Simulation summary

As measured, unstrained Ag3AsS3 (R3c) has a volume of 21.03 Å³/atom (300 K, diffraction). proustite Ag₃AsS₃ (uniaxially strained by -1.5% along [0001]) was studied in SevenNet-l3i5 (machine-learned potential) (remark: doubtful: it relaxed to a cell whose proportions differ from the given one's by over 8%), where its mean atomic volume equals 23.0 Å³ per atom.

Ge₂N₄Si (space group Cc, #9) (-1% equibiaxial strain in (001)) was studied in PBEsol, where its average in-plane stress (tensile positive) equals -4.586 GPa.

Within PBE, FeO₆PtSr₂ (space group P4/mmm, #123) is found to have an a of 3.978 Å, a unit-cell parameter c of 7.842 Å, a mass per unit volume of 6.987 g/cm³ and an average nearest-neighbor distance of 2.111 Å.

Experimentally, NY (Fm-3m) has a volume of 14.65 Å³/atom (diffraction). Within PBEsol, NY (space group P6₃/mmc, #194) (hexagonal wurtzite as starting point) is found to have a mean atomic volume of 16.7 Å³ per atom.

Within PBE, AsIMg₂ (space group R3m, #160) (P = 2 GPa) is found to have a mean atomic volume of 30.2 Å³ per atom.

Within PBE, ordered In₀.₅AlGa₀.₅Se₃ (space group Cm, #8) is found to have a mass per unit volume of 4.439 g/cm³, an average nearest-neighbor distance of 2.458 Å, an a of 19.19 Å, a b-axis lattice constant of 3.825 Å, a unit-cell parameter c of 7.377 Å and an angle between the a and c axes of the conventional cell of 100.1 degrees.

Within PBEsol, As₂Ga₄NP (space group R3m, #160) (lattice parameters set to Al₄NPAs₂ values) is found to have an average nearest-neighbor distance of 2.233 Å and a mean radius of the first coordination shell around the gallium site of 2.308 Å.

Within PBE, BaCdSe₂ (space group R3̄m, #166) (P = 6 GPa) is found to have a mean atomic volume of 26.7 Å³ per atom.

Within PBEsol, ordered Ba₀.₅Ca₀.₅HfO₃ (space group I4̄2m, #121) (P = 1.5 GPa) is found to have a calculated band gap of 4.14 eV.

AlAsBiP (space group P3m1, #156) was studied in PBE, where its formation energy from the elements equals -0.12 eV/atom.

In the lab, Ru (P63/mmc) at ambient pressure shows a = 2.706, c = 4.282 Å (polycrystal, X-ray diffraction). In the lab, Ru (hcp, P63/mmc) at ambient pressure shows a density of 12.37 g/cm³. Within PBEsol, hexagonal close-packed Ru (P = 2.5 GPa) is found to have an a of 2.685 Å, a unit-cell parameter c of 4.233 Å, a mass per unit volume of 12.70 g/cm³, an average nearest-neighbor distance of 2.624 Å, a shortest Ru nearest-neighbour distance of 2.624 Å and a largest Ru–ligand distance in the first coordination shell of 2.685 Å.

Within LDA, MnRuTi₂ (space group P4/mmm, #123) is found to have a magnetic moment per atom of 0.06 μB per atom.

ordered In₀.₂Ga₀.₄Al₀.₄P (space group R3m, #160) was studied in PET-OMat-S (machine-learned potential), where its bulk modulus B_0 equals 74 GPa.

Within PBE, ordered ZnHf₀.₅Zr₀.₅O₃ (space group P4/mmm, #123) (remark: doubtful) is found to have a D(E) averaged from about 0.2 eV below to about 0.2 eV above E_F of 0.230 states/eV per atom.

Within EAM (force field), AuNi (space group R3̄m, #166) (-3% equibiaxial strain in (0001)) is found to have an E_strained − E_unstrained of 19.22 meV/atom and an average in-plane stress (tensile positive) of -7.664 GPa.

Within SevenNet-0+D3(BJ) (machine-learned potential), ordered ZnSe₀.₄Te₀.₆ (space group R3m, #160) (-1% equibiaxial strain in (101̄0)) is found to have an E_strained − E_unstrained of 1.172 meV/atom and an average in-plane stress (tensile positive) of -0.733 GPa.

ordered HgS₀.₅Se₀.₂₅Te₀.₂₅ (space group Pmmm, #47) was studied in PBEsol, where its formation energy from the elements equals -0.07 eV/atom.

NaReS₄ (space group I4₁/amd, #141) was studied in PBE, where its mean atomic volume equals 29.2 Å³ per atom.

ordered InGa₀.₅Al₀.₅O₃ (space group R3, #146) was studied in PBEsol, where its G_Hill equals 82.33 GPa, its E_VRH equals 216.5 GPa, its c11 equals 339.5 GPa, its c12 equals 167.7 GPa and its c13 equals 120.8 GPa.

Within PBEsol+SOC, ScY (space group P6̄m2, #187) (+1.2% equibiaxial strain in (0001)) is found to have a D(E) averaged from about 0.2 eV below to about 0.2 eV above E_F of 1.933 states/eV per atom.

NiO₅S₂ (space group C2/c, #15) was studied in r2SCAN, where its maximum spin magnetic moment on a single atom equals 1.720 μ_B.

Within PBE, NiS₃ (space group Pmmm, #47) is found to have a lowest ω_opt(Γ) (< 0 if imaginary) of 140.1 cm-1.

Al₇Ni (space group Cmmm, #65) (uniaxially strained by -3% along [100]) was studied in r2SCAN, where its D(E) averaged from about 0.2 eV below to about 0.2 eV above E_F equals 0.376 states/eV per atom.

Within PBE, AuSb₂ (space group Fm3̄m, #225) is found to have a c11 of 86.08 GPa, a c12 of 62.09 GPa and a c44 of -3.08 GPa.